Computed values

* tetragonal V4CrCN4 (I4mm, #107): GGA-PBEsol volume 8.5 Å³/atom
* orthorhombic BrI (Cmcm, #63), under biaxial strain of -2% in the (001) plane: optPBE-vdW (remark: doubtful: it relaxed to a cell whose proportions differ from the given one's by over 8%) volume 38.3 Å³/atom
* orthorhombic BaSrAl4Te4Se4 (C222, #21): HSE volume 31.8 Å³/atom
* trigonal Ni4In3Sn2Sb (P3m1, #156), under biaxial strain of -2.4% in the (0001) plane: r²SCAN volume 18.2 Å³/atom
* triclinic C10H8BCl2N2 (P-1, #2), pressurized to 1 GPa: r²SCAN+D3(BJ) (remark: doubtful: the cell isn't fully relaxed) volume 10.2 Å³/atom [observed: C10H8BCl2N2 (P-1) at ambient pressure: volume = 11.18 Å³/atom (100 K, diffraction)]
* CoCu (P-3m1): LDA volume 10.5 Å³/atom
* orthorhombic WTiSi2 (Pmn21, #31), under biaxial strain of -1.2% in the (010) plane: LDA volume 13.8 Å³/atom
* KAu2P (I-42d), -0.75% biaxial strain in the (001) plane: HSE (remark: doubtful) volume 31.4 Å³/atom
* La2GaO2 (I4/mmm): HSE volume 23.3 Å³/atom
* Ti3Mo4 (I4/mmm), at 10 GPa: vdW-DF2 volume 16.0 Å³/atom
* Sn3Cl4Br2 (P-3m1): rev-vdW-DF2 volume 31.0 Å³/atom
* rhombohedral Pt3Au2Ga2 (R-3m, #166): r²SCAN volume 16.5 Å³/atom
* V5S4Se6 (P3m1): rev-vdW-DF2 volume 18.4 Å³/atom
* rhombohedral Li6UO6 (R-3m, #166), +1% axial strain in the [1-100] direction: MACE-MPA-0 (machine-learned potential) volume 12.0 Å³/atom [observed: unstrained Li6UO6 (R-3m): volume = 11.35 Å³/atom (diffraction)]
* rhombohedral Sn3PtS7Te (R3m, #160), +3% axial strain in the [0001] direction: r²SCAN volume 24.8 Å³/atom
* monoclinic C5FeO5 (C2/c, #15): rev-vdW-DF2 volume 15.1 Å³/atom [observed: volume = 16.01 Å³/atom (diffraction)]